Calculated properties

1. IrWO<sub>4</sub> (No. 109): MACE-MPA-0 (machine-learned potential) Voigt–Reuss–Hill shear modulus 74.01 GPa, modulus of elasticity (Hill average) 200.8 GPa, highest Gamma-point phonon wavenumber of the calculated cell 566.6 cm-1, Poisson's ratio (Voigt–Reuss–Hill average) 0.356, longitudinal sound speed in the polycrystalline material 5.634 km/s, shear sound speed (polycrystalline) 2.661 km/s
2. ordered SbIn<sub>0.5</sub>Ga<sub>0.5</sub>S<sub>3</sub> (No. 146): DFT (LDA) volume 22 Å3/atom
3. Mg<sub>2</sub>Cd<sub>5</sub>Se<sub>7</sub> (No. 160): SCAN+rVV10 theoretical energy gap 1.3 eV
4. calcium bromide (No. 225): DFT-r2SCAN mean high-frequency relative permittivity 3.342, directionally averaged long-wavelength refractive index 1.828, birefringence (n<sub>e</sub> − n<sub>o</sub>) 0.000
5. Zr2AuGa (I4/mmm): DFT-r2SCAN ρ<sub>ph</sub>(300 K) in the ab plane 30.25 μΩ cm, c-axis electron-phonon resistivity at room temperature 51.48 μΩ cm, λ 0.713, electron mean free path at room temperature 2.987 nm
6. gallium(II) iodide (No. 12): r2SCAN+D3(BJ) (remark: doubtful: it relaxed to a cell whose proportions differ from the given one's by over 8%) volume 42 Å3/atom; vs measured: GaI2 (R3c): volume = 39.97 Å³/atom (diffraction)
7. SrCu<sub>2</sub>Al<sub>9</sub> (No. 191): DFT-HSE06 theoretical energy gap 0.0 eV
8. BaCaAu2Ag2 (P-3m1), at 8 GPa: r2SCAN+D3(BJ) electronic DOS in a window of about ±0.2 eV centered on the Fermi energy 0.298 states/eV per atom
9. RbAuF<sub>6</sub> (No. 166): DFT (LDA) Debye temperature from elastic constants 172.0 K
10. CuInSSe (No. 24), -0.75% uniaxial strain along [001]: DFT-PBEsol energy relative to the unstrained structure 0.159 meV atom⁻¹, σ<sub>uniaxial</sub> (tensile > 0) -0.308 GPa
11. Be5Se2Te3 (I-4m2): PBEsol+D3(BJ) E<sub>f</sub> -0.5 eV per atom
12. SrAg2Al3 (P6/mmm), on the lattice of SrPd2Al3: PET-MAD-S 1.6 (machine-learned potential) (remark: without LO-TO splitting) highest Γ-point phonon frequency 353 cm-1
13. Re3FeB4 (Pm): DFT-HSE06 electronic DOS in a window of about ±0.4 eV centered on the Fermi energy 0.350 states/eV per atom, spin polarization around the Fermi energy -18.34 %, maximum site-projected spin moment 3.177 μ_B
14. CsCl-type MnPd, -2.4% biaxial strain in the (001) plane: MACE-MPA-0 (machine-learned potential) (remark: not the ground state; without LO-TO splitting) highest Γ-point phonon frequency 195 cm-1
15. MgSnCl6 (R-3): DFT-PBEsol E<sub>f</sub> -1.3 eV per atom
16. CoNiIr<sub>4</sub> (No. 123): TM electronic DOS in a window of about ±0.2 eV centered on the Fermi energy 1.159 states/eV per atom, spin polarization around the Fermi energy -3.44 %, maximum site-projected spin moment 1.375 μ_B
17. ordered Sn<sub>0.5</sub>Ge<sub>0.5</sub>O<sub>2</sub> (No. 65), +3% biaxial strain in the (001) plane: DFT-HSE06 theoretical energy gap 2.6 eV
18. Ba2 F1 H1 I2 (P-4m2), +1.6% uniaxial strain along [110]: DFT-PBEsol energy relative to the unstrained structure 1.080 meV atom⁻¹, σ<sub>uniaxial</sub> (tensile > 0) 0.780 GPa
19. copper selenophosphate (No. 215): SG4 E<sub>f</sub> -0.1 eV per atom
20. NaMg<sub>2</sub>AlTe<sub>4</sub> (No. 121): DFT-PBEsol directionally averaged long-wavelength refractive index 2.382, birefringence (n<sub>e</sub> − n<sub>o</sub>) 0.024
21. Na<sub>2</sub>CdSbH (No. 123): DFT-r2SCAN volume 20 Å3/atom
22. Cs<sub>2</sub>AuCl (No. 63): DFT-r2SCAN mass density 4.908 g/cm³, nearest-neighbor distance averaged over all atoms 3.332 Å, a-axis lattice constant 5.007 Å, b-axis lattice constant 27.16 Å, c 4.958 Å, average distance from the Au site to its 2 nearest neighbors 3.021 Å
23. MnAg<sub>2</sub>AuS<sub>4</sub> (No. 121), +1% biaxial strain in the (001) plane: DFT-HSE06 volume 22 Å3/atom
24. NaInAs<sub>2</sub>O<sub>7</sub> (No. 5): DFT-PBEsol lowest zone-centre optic mode frequency (negative when imaginary) 60.03 cm-1, mean high-frequency relative permittivity 3.405, directionally averaged long-wavelength refractive index 1.845